Computed values

Crystal	Space group	Case	measured	Functional	Remark	Result
trigonal PbBrI	P3m1	-	-	rev-vdW-DF2	-	lattice constant a 4.494 Å; lattice constant c 6.640 Å; density 5.919 g/cm³; mean distance to the nearest neighbour 3.127 Å; shortest distance from Pb to its first shell of neighbours 3.071 Å; longest distance from Pb to its first shell of neighbours 3.238 Å
tetragonal Li2PbGeS4	I-4	-	-	GGA-PBEsol	-	volume 24 Å³ per atom
ferroelectric orthorhombic hafnium dioxide	-	+0.8% strain applied along the [100] axis	unstrained HfO2 (P21/c): volume = 11.53 Å³/atom (diffraction)	PET-OMat-S (machine-learned potential)	-	volume 11 Å³ per atom
tetragonal Ti2NiSi6	I4/mmm	-	-	PET-OMat-S (machine-learned potential)	-	lowest optical phonon at the zone centre (negative if imaginary) 133.0 cm⁻¹
NiCdO4	Imma	at 3 GPa	-	GGA-PBEsol	-	volume 13 Å³ per atom
hexagonal GaSb (gallium(III) antimonide)	P-6m2	-	-	GGA-PBE	-	volume 24 Å³ per atom
PtPdS4	-	free-standing 2D crystal, in-plane εxx = εyy = -1.5%	-	GGA-PBEsol	doubtful	electron effective mass 0.42 electron masses
rhombohedral InAlSb2	R3m	+4.5% shear, axes [1-100] and [0001]	-	PBEsol+D3	without LO-TO splitting	highest zone-center phonon 317 cm⁻¹
tetragonal GeSnO2	P4mm	-	-	PBE+rVV10L	-	calculated band gap 0.9 eV
Cd2AsI	R3m	-	-	PET-OMat-S+D3(BJ) (machine-learned potential)	-	bulk modulus 26 GPa
WZr2SnTe8	Pm	at 4 GPa	-	rev-vdW-DF2	-	volume 27 Å³ per atom
SrSbSe2Cl	-	free-standing 2D crystal	-	GGA-PBEsol	-	electron affinity 5.1 eV